Computed values

crystal; space group; case; functional; remark; result; lab value
HfSnS3Se; Cm; -; r2SCAN+D3(BJ); -; average distance from the Sn site to its 6 nearest neighbors 2.597 Å; -
rhombohedral LuSF; R-3m; +1.12% shear strain between [0001] and [11-20]; DFT-r2SCAN; without LO-TO splitting; ω_max(Γ) 473 cm-1; -
rhombohedral HfTi2Cr2N5; R3m; +2.4% biaxial strain in the (0001) plane; DFT-PBEsol; -; net magnetic moment μ 0.49 Bohr magnetons per atom; -
rhombohedral Zn4S3Te; R3m; at 4 GPa; PET-MAD-S 1.6 (machine-learned potential); -; average volume per atom 20.5 Å³/atom; -
FeMnPt4Ni4; P4mm; -; r2SCAN+rVV10; not the ground state; net magnetic moment μ 1.19 Bohr magnetons per atom; -
hexagonal Ti2Se; P63/mmc; -; AM05; -; average volume per atom 16.9 Å³/atom; Ti2Se (Pnnm): volume 16.46 Å³/atom (diffraction)
monoclinic CuSnO2; C2/m; -; optB88-vdW; -; net magnetic moment μ 0.00 Bohr magnetons per atom; -
rhombohedral Sc4Ag2CuAl; R-3m; -; DFT-r2SCAN; -; "length of lattice vector a 4.774 Å; cell parameter along the c axis 23.28 Å; density 5.270 g/cm³; average nearest-neighbor distance ⟨dNN⟩ 2.849 Å"; -